Simulation summary

compound, space group, case, measured, theory, result
IrRhCu6, P-6m2, at 4 GPa, -, GGA-PBEsol, lattice parameter a 5.145 Å; cell parameter along the c axis 4.164 Å; ρ 11.77 g/cm^3; average nearest-neighbor distance 2.547 Å; minimum first-shell distance around Rh 2.570 Å; distance from rhodium to the furthest atom in its first coordination sphere 2.573 Å
Pb2TiSnO6, P4mm, -, -, GGA-PBEsol, lattice parameter a 3.993 Å; cell parameter along the c axis 8.174 Å; ρ 8.628 g/cm^3; average nearest-neighbor distance 2.080 Å
GaSe, P63/mmc, +1% biaxial strain in the (11-20) plane, unstrained GaSe (hexagonal): density 5.03 g/cm³ (300 K), GGA-PBE, lattice parameter a 3.859 Å; cell parameter along the c axis 6.835 Å; ρ 5.650 g/cm^3; average nearest-neighbor distance 2.797 Å; minimum first-shell distance around Ga 2.797 Å; distance from gallium to the furthest atom in its first coordination sphere 2.807 Å
KScHf2O6, Amm2, -, -, r²SCAN, lattice parameter a 8.135 Å; lattice constant b 5.660 Å; cell parameter along the c axis 5.919 Å; ρ 6.544 g/cm^3; average nearest-neighbor distance 2.085 Å; minimum first-shell distance around O 1.967 Å
Ni2MgSn, Fm-3m, -, a = 6.05 Å, GGA-PBEsol, lattice parameter a 6.092 Å; ρ 7.649 g/cm^3; average nearest-neighbor distance 2.638 Å
Ni2Cu3, C2/m, +2.4% isotropic strain within the (001) plane, -, GGA-PBE, lattice parameter a 8.148 Å; lattice constant b 3.677 Å; cell parameter along the c axis 5.721 Å; ρ 8.743 g/cm^3; average nearest-neighbor distance 2.493 Å; minimum first-shell distance around Cu 2.490 Å
PdReTe4, P-3m1, -, -, rev-vdW-DF2, lattice parameter a 3.945 Å; cell parameter along the c axis 11.24 Å; ρ 8.800 g/cm^3; average nearest-neighbor distance 2.701 Å; minimum first-shell distance around Te 2.689 Å; distance from tellurium to the furthest atom in its first coordination sphere 2.714 Å
TaWCo3Cu, R3m, +1% biaxial strain in the (0001) plane, -, LDA, lattice parameter a 4.734 Å; cell parameter along the c axis 11.15 Å; ρ 13.94 g/cm^3; average nearest-neighbor distance 2.428 Å; minimum first-shell distance around Cu 2.302 Å; distance from copper to the furthest atom in its first coordination sphere 2.310 Å
titanium dioxide, Pnma, +2% isotropic strain within the (010) plane, "unstrained TiO2 (rutile, P42/mnm): density 4.2 g/cm³ (specific gravity)", GGA-PBE, lattice parameter a 6.100 Å; lattice constant b 3.712 Å; cell parameter along the c axis 9.246 Å; ρ 2.534 g/cm^3; average nearest-neighbor distance 1.850 Å; minimum first-shell distance around Ti 1.803 Å
Cd4HgSSe4, R3m, at 2 GPa, -, GGA-PBEsol, lattice parameter a 4.230 Å; cell parameter along the c axis 51.76 Å; ρ 6.200 g/cm^3; average nearest-neighbor distance 2.577 Å; minimum first-shell distance around Se 2.599 Å; distance from selenium to the furthest atom in its first coordination sphere 2.618 Å
Hf3Ni2Si3, Cmcm, -, "a = 3.831, b = 9.862, c = 13.003 Å (diffraction, on the paper's own axes)", GGA-PBE, lattice parameter a 3.840 Å; lattice constant b 9.858 Å; cell parameter along the c axis 12.91 Å
SrLi4CTe, R3m, -, -, GGA-PBE, lattice parameter a 4.256 Å; cell parameter along the c axis 24.29 Å; ρ 3.334 g/cm^3; average nearest-neighbor distance 2.441 Å; minimum first-shell distance around Sr 2.762 Å; distance from strontium to the furthest atom in its first coordination sphere 3.499 Å
NbBi, I41md, -0.8% biaxial strain in the (001) plane, -, GGA-PBE, lattice parameter a 3.824 Å; cell parameter along the c axis 12.65 Å; ρ 10.85 g/cm^3; average nearest-neighbor distance 2.883 Å; minimum first-shell distance around Nb 2.883 Å; distance from niobium to the furthest atom in its first coordination sphere 2.884 Å
Bi2Sb2S3Te3, Cm, +1% biaxial strain in the (010) plane, -, PBE+D3(BJ), lattice parameter a 19.68 Å; lattice constant b 4.113 Å; cell parameter along the c axis 7.214 Å; ρ 6.538 g/cm^3; average nearest-neighbor distance 2.827 Å; minimum first-shell distance around Sb 2.702 Å
MgCdGe2P4, I-4, +1.2% biaxial strain in the (001) plane, -, GGA-PBEsol, lattice parameter a 5.802 Å; cell parameter along the c axis 10.54 Å; ρ 3.798 g/cm^3; average nearest-neighbor distance 2.388 Å; minimum first-shell distance around Mg 2.535 Å; distance from magnesium to the furthest atom in its first coordination sphere 2.535 Å
Ga4SeS3, P3m1, at 2 GPa, -, PBE+D3(BJ), lattice parameter a 3.594 Å; cell parameter along the c axis 15.06 Å; ρ 4.476 g/cm^3; average nearest-neighbor distance 2.358 Å; minimum first-shell distance around Ga 2.335 Å; distance from gallium to the furthest atom in its first coordination sphere 2.427 Å
Ba2TiZrO6, P4/mmm, at 6 GPa, -, GGA-PBEsol, lattice parameter a 4.060 Å; cell parameter along the c axis 8.053 Å; ρ 6.377 g/cm^3; average nearest-neighbor distance 2.152 Å; minimum first-shell distance around Ba 2.805 Å; distance from barium to the furthest atom in its first coordination sphere 2.914 Å
Ti2NbW3Al10, P4mm, +1.5% isotropic strain within the (110) plane, -, LDA, lattice parameter a 3.838 Å; cell parameter along the c axis 16.63 Å; ρ 6.848 g/cm^3; average nearest-neighbor distance 2.686 Å; minimum first-shell distance around Ti 2.685 Å; distance from titanium to the furthest atom in its first coordination sphere 2.812 Å
rhombohedral trinickel diselenide, R32, -, "a = 6.029 Å (α, heazlewoodite type, X-ray diffraction), density 7.287 g/cm³ (rhombohedral, X-ray density)", GGA-PBEsol, lattice parameter a 5.942 Å; cell parameter along the c axis 7.123 Å; ρ 7.639 g/cm^3; average nearest-neighbor distance 2.339 Å; minimum first-shell distance around Se 2.339 Å; distance from selenium to the furthest atom in its first coordination sphere 2.366 Å
SnBiSbTe4, -, 2D form, -, LDA, lattice parameter a 4.283 Å; average nearest-neighbor distance 3.028 Å; thickness between the outermost atoms 11.01 Å
PdCoO2 delafossite, -, -, "a = 2.831, c = 17.746 Å (delafossite 3R, hexagonal setting, powder X-ray diffraction)", LDA, lattice parameter a 2.787 Å; cell parameter along the c axis 17.49 Å; ρ 8.356 g/cm^3; average nearest-neighbor distance 1.893 Å; minimum first-shell distance around Co 1.868 Å; distance from cobalt to the furthest atom in its first coordination sphere 1.868 Å
InGa2Al5N8, P-42m, -, -, GGA-PBE, lattice parameter a 4.521 Å; cell parameter along the c axis 9.012 Å; ρ 4.519 g/cm^3; average nearest-neighbor distance 1.933 Å; minimum first-shell distance around Al 1.905 Å; distance from aluminum to the furthest atom in its first coordination sphere 1.918 Å
Si2CGe, R3m, uniaxial strain ∥ [0001]: -1.5%, -, GGA-PBE, lattice parameter a 3.460 Å; cell parameter along the c axis 17.72 Å; ρ 3.818 g/cm^3; average nearest-neighbor distance 2.039 Å; minimum first-shell distance around Ge 2.283 Å; distance from germanium to the furthest atom in its first coordination sphere 2.373 Å
Sn2CO6, C222, -, -, GGA-PBE, lattice parameter a 5.468 Å; lattice constant b 9.140 Å; cell parameter along the c axis 6.074 Å; ρ 3.779 g/cm^3; average nearest-neighbor distance 1.643 Å
Sc2LaAlO6, R3, at 9 GPa, -, GGA-PBE, lattice parameter a 5.343 Å; cell parameter along the c axis 14.11 Å; ρ 5.022 g/cm^3; average nearest-neighbor distance 2.004 Å; minimum first-shell distance around Al 1.930 Å; distance from aluminum to the furthest atom in its first coordination sphere 1.993 Å
HfSnS3Se, Cm, -, -, PBE+D3(BJ), lattice parameter a 13.21 Å; lattice constant b 3.664 Å; cell parameter along the c axis 6.444 Å; ρ 5.669 g/cm^3; average nearest-neighbor distance 2.570 Å; lattice angle β of the conventional cell 117.5 degrees
Cd2SSe, P3m1, "P3m1 chemical order, 25% hetero-pairs", -, GGA-PBEsol, lattice parameter a 4.217 Å; cell parameter along the c axis 13.76 Å; ρ 5.264 g/cm^3; average nearest-neighbor distance 2.564 Å
PbSnSeTe, P4/mmm, +1% uniaxial strain along [110], -, GGA-PBEsol, lattice parameter a 4.427 Å; cell parameter along the c axis 6.196 Å; ρ 7.280 g/cm^3; average nearest-neighbor distance 3.098 Å; minimum first-shell distance around Pb 3.098 Å; distance from lead to the furthest atom in its first coordination sphere 3.147 Å
Ge3Si3C2, Pmm2, +2.4% isotropic strain within the (001) plane, -, GGA-PBEsol, lattice parameter a 3.499 Å; lattice constant b 3.664 Å; cell parameter along the c axis 19.99 Å; ρ 4.228 g/cm^3; average nearest-neighbor distance 2.121 Å; minimum first-shell distance around Ge 2.113 Å
PtSTe, Cm, uniaxial strain ∥ [010]: -1.5%, -, GGA-PBEsol, lattice parameter a 10.53 Å; lattice constant b 7.468 Å; cell parameter along the c axis 8.455 Å; ρ 9.086 g/cm^3; average nearest-neighbor distance 2.482 Å; minimum first-shell distance around Te 2.618 Å
K2NiF4-type Sr2HfO4, -, at 4 GPa, -, GGA-PBE, lattice parameter a 4.085 Å; cell parameter along the c axis 12.68 Å; ρ 6.559 g/cm^3; average nearest-neighbor distance 2.152 Å
In2Ga3P5, R3m, -, -, GGA-PBEsol, lattice parameter a 3.967 Å; cell parameter along the c axis 48.83 Å; ρ 4.444 g/cm^3; average nearest-neighbor distance 2.400 Å